Calculated properties

[HSEsol] Al₂TeSe, 2D form: calculated band-gap energy = 2.3 eV
[DFT-r2SCAN] chalcopyrite zinc tin arsenide [I-42d]: calculated band-gap energy = 0.3 eV [observed: band gap = 0.75 eV]
[HSE06@PBE] Bi2Se3 [Pnma], (100) surface, 11.7 Å film: calculated band-gap energy = 1.5 eV [observed: bulk Bi2Se3 (phase not stated): band gap = 0.3 eV (bulk, approximate)]
[DFT-PBE] PbSnSe₂ [P4/nmm]: calculated band-gap energy = 0.0 eV
[HSE06@PBE] Ga3AlP2As2 [Cm], (010) surface, 4.0 Å film: calculated band-gap energy = 2.5 eV
[PBE+D3(BJ)] ZrSnS₄ [C2/m]: calculated band-gap energy = 0.0 eV
[PBE0@PBE] (110) zinc-blende SiGe surface [F-43m], slab thickness 5.9 Å, H-passivated: calculated band-gap energy = 2.8 eV [observed: Si0.5Ge0.5 (alloy, amorphous): optical gap = 1.45 eV (film, hydrogenated a-Si,Ge:H, about 50 at.% Ge, glow discharge, Tauc plot)]
[DFT (LDA)] ZrTi₂N₃ [C2/m]: calculated band-gap energy = 0.0 eV
[DFT-HSE06] LiScTeSe [R3m]: calculated band-gap energy = 1.7 eV
[PBE0@PBE] silicon diselenide (SiSe₂) [I-42d]: calculated band-gap energy = 4.1 eV [observed: SiSe2 (phase not stated): band gap = 2.4 eV]
[DFT-HSE06] ScGeBiTe₄ [R3m]: calculated band-gap energy = 1.1 eV
[DFT-PBE] (110) TiNbRu₂ surface [P4/mmm], 4.3 Å thick: calculated band-gap energy = 0.0 eV
[DFT (LDA)] bismuth tellurochloride (BiTeCl) [P6₃mc], 2D form, 3 layers thick: calculated band-gap energy = 0.3 eV [observed: bulk BiTeCl (polar hexagonal layered, P63mc): band gap = 0.7 eV (optical spectroscopy)]
[DFT-PBE] TlVC₂ [R3m]: calculated band-gap energy = 0.3 eV
[HSEsol] hafnium titanate (HfTiO₄) [I4₁md], (110) surface, 7.1 Å thick: calculated band-gap energy = 4.2 eV [observed: HfTiO4 (orthorhombic, Pbcn): optical gap = 3.42 eV (film, annealed, indirect allowed transition, XPS Hf:Ti 0.38:0.62, optical absorption)]
[HSE06@PBE] hexagonal zinc selenide: calculated band-gap energy = 2.4 eV [observed: band gap = 2.8 eV (wurtzite)]
[DFT-HSE06] Cu₃BrI₂ [Imm2]: calculated band-gap energy = 2.4 eV
[HSE06@PBE] SrZn₂N₂ [P-3m1]: calculated band-gap energy = 1.7 eV [observed: band gap = 1.6 eV (powder)]
[DFT-r2SCAN] Na3In2CoO6 [C2/m], (010) surface, 14.1 Å film: calculated band-gap energy = 1.2 eV
[DFT-PBEsol] Th₃Sc [Pm-3m]: calculated band-gap energy = 0.0 eV
[PBE0@PBE] Cd2HgSTe2 [Imm2], (010) surface, 6.7 Å film: calculated band-gap energy = 2.4 eV
[r2SCAN+rVV10] Sc₄Ga₃AlN₈ [Cm]: calculated band-gap energy = 1.2 eV
[GFN1-xTB (tight binding)] silicon-XII (remark: doubtful: so small a gap may close between the k-points): calculated band-gap energy = 0.0 eV [observed: Si (crystalline, Fd-3m): band gap = 1.1 eV]
[r2SCAN+rVV10] (110) Ge₂N₂O surface [Imm2], 11.8 Å thick: calculated band-gap energy = 2.1 eV